monoclinic CsKO3Pb2 (space group C2); DFT (r2SCAN); ε(0) 9.6
monoclinic Al4GeO8 (space group C2/m); DFT (r2SCAN); ε(0) 8.3
alpha-quartz GeO2, applied [1-100]–[11-20] shear of +4.5%; DFT (r2SCAN); ε(0) 5.9; vs lab value: unstrained GeO2 (P42/mnm): static permittivity 14.5 (single crystal, in the basal plane, infrared reflectance)
hexagonal BaO6SnTe (space group P-6c2), cell parameters taken from BaGeTeO6; DFT (r2SCAN); ε(0) 8.1
Cu2Al2SeTe3 (space group C2); DFT (PBEsol) (remark: doubtful); ε(0) 11.5
CaF2 (space group Fm-3m), +1% uniaxial strain along [110]; DFT (r2SCAN); ε(0) 7.3; vs lab value: unstrained CaF2 (fluorite, Fm-3m): static permittivity 6.81 (at 1 MHz)
Sr3CaPb2Sn2O12 (space group P1); DFT (PBEsol); ε(0) 20.9
monoclinic CdI4Li2 (space group C2/m); DFT (PBEsol); ε(0) 8.5
tetragonal Cs2Se4TlV (space group I-42m), external pressure of 1 GPa; DFT (PBEsol); ε(0) 12.1
scheelite O4ScV, biaxial ε_∥ = +1.5%, (001) plane; DFT (PBEsol); ε(0) 25.5
cubic IK2O6Y (space group Fm-3m); DFT (PBEsol); ε(0) 13.4
Rb3SeO4H (space group P-43m); r2SCAN+D4; ε(0) 5.6
rhombohedral As2BrISr4 (space group R-3m); DFT (PBEsol); ε(0) 12.6
β-Ge3N4 (space group P6_3/m), applied [1-100]–[11-20] shear of +2.4%; DFT (r2SCAN); ε(0) 9.3; vs lab value: Ge3N4 (amorphous): static permittivity 8 (CVD film)
rhombohedral KLu2NbO6 (space group R3); DFT (r2SCAN); ε(0) 14.2
rhombohedral BaLa2O6Zr (space group R3); DFT (PBEsol); ε(0) 20.2
CsNaMg2P2 (space group P4mm); DFT (PBEsol) (remark: doubtful); ε(0) 13.1
K4H2ClBr (space group P2/m), at 8 GPa; r2SCAN+D3(BJ); ε(0) 4.4
NaHClBr (space group Cm), +0.75% biaxial strain in the (100) plane; r2SCAN+D3(BJ); ε(0) 7.3
orthorhombic N2SiZn (space group Pna2_1), biaxial ε_∥ = -1%, (001) plane; DFT (r2SCAN); ε(0) 9.1
monoclinic SSe3TeZn5 (space group Cm), biaxial ε_∥ = +1%, (001) plane; DFT (PBEsol) (remark: doubtful); ε(0) 10.7
tetragonal Hf2LuNbO8 (space group I-4); DFT (PBEsol); ε(0) 36.0
MgBe4S2Se3 (space group R3m); DFT (r2SCAN); ε(0) 7.6
rhombohedral Ba4MgS5 (space group R-3m); DFT (PBEsol); ε(0) 17.6
ReO3-type CaF6Zr, (001)-plane biaxial strain: +2.4%, cell clamped out of plane; DFT (r2SCAN); ε(0) 5.7
monoclinic As2Au2Cs3Rb (space group Pm); DFT (r2SCAN) (remark: doubtful); ε(0) 12.4
orthorhombic AuF4Rb (space group Immm); DFT (r2SCAN); ε(0) 5.5
tetragonal MgO (space group P4_2/mnm); r2SCAN+D3(BJ)-ATM; ε(0) 5.4; vs lab value: MgO (Fm-3m): static permittivity 9.64
monoclinic CsFH (space group C2/m), external pressure of 1.5 GPa; DFT (PBEsol); ε(0) 6.3
monoclinic MgO6V2 (space group C2/m); DFT (r2SCAN); ε(0) 11.2
rhombohedral Ac3H3Li2NaSb3 (space group R3); DFT (r2SCAN); ε(0) 22.7
La2TeSeO6F2 (space group P1); DFT (r2SCAN); ε(0) 8.8